First-principles data

RaK3Br4 (space group P6_3/mmc); r²SCAN+rVV10; calculated band gap including spin-orbit coupling 0.00 eV
Co2ZrHf2Si3 (space group Cmcm); r2SCAN meta-GGA; calculated band gap including spin-orbit coupling 0.00 eV
InNb6Ta (space group Pm-3); r2SCAN meta-GGA; calculated band gap including spin-orbit coupling 0.00 eV
Pt6NiV2 (space group Fmmm); r2SCAN meta-GGA; calculated band gap including spin-orbit coupling 0.00 eV
NiSbF (space group Pmn2_1); r2SCAN meta-GGA; calculated band gap including spin-orbit coupling 0.00 eV
GaPt2Sc2 (space group Immm); r2SCAN meta-GGA; calculated band gap including spin-orbit coupling 0.00 eV
La2CoIr (space group Amm2); r2SCAN meta-GGA; calculated band gap including spin-orbit coupling 0.00 eV
Pt2Mg2La (space group I4/mmm); r2SCAN meta-GGA; calculated band gap including spin-orbit coupling 0.00 eV
Sn4InZn3Sr2 (space group P-4m2); r2SCAN meta-GGA; calculated band gap including spin-orbit coupling 0.00 eV
MgMn4Sn6 (space group I-42m); r2SCAN meta-GGA; calculated band gap including spin-orbit coupling 0.00 eV
NiCoZrHf (space group Amm2); r2SCAN meta-GGA; calculated band gap including spin-orbit coupling 0.00 eV
GaIr2Y6 (space group Immm); r2SCAN meta-GGA; calculated band gap including spin-orbit coupling 0.00 eV
PtRuNi2 (space group P4/mmm); r2SCAN meta-GGA; calculated band gap including spin-orbit coupling 0.00 eV
Pt2Li3Si (space group I4_1/amd); r2SCAN meta-GGA; calculated band gap including spin-orbit coupling 0.00 eV
Au2CaBaP2 (space group P-3m1); HSE06 hybrid DFT; calculated band gap including spin-orbit coupling 0.00 eV
Al2Au8Pd (space group C2/m); r2SCAN meta-GGA; calculated band gap including spin-orbit coupling 0.00 eV
RuTl3O7 (space group Pbam); r2SCAN meta-GGA; calculated band gap including spin-orbit coupling 0.00 eV
CaPtP2 (space group P2/m); HSE06 hybrid DFT; calculated band gap including spin-orbit coupling 0.00 eV
CoThC2 (space group Amm2); r2SCAN meta-GGA; calculated band gap including spin-orbit coupling 0.00 eV [experimental value: band gap 0 eV (a metal, no gap)]
Bi2Sc2Rb2S (space group I4/mmm); HSE06 hybrid DFT; calculated band gap including spin-orbit coupling 0.00 eV
Nb2Ta8Ti (space group C2/m); r2SCAN meta-GGA; calculated band gap including spin-orbit coupling 0.00 eV
OsCoBiO6 (space group P312); r²SCAN+U; calculated band gap including spin-orbit coupling 0.00 eV
La2Rh3IrSb4 (space group P-4m2); r2SCAN meta-GGA; calculated band gap including spin-orbit coupling 0.00 eV
Ir2FeAl (space group P4/mmm); r2SCAN meta-GGA; calculated band gap including spin-orbit coupling 0.00 eV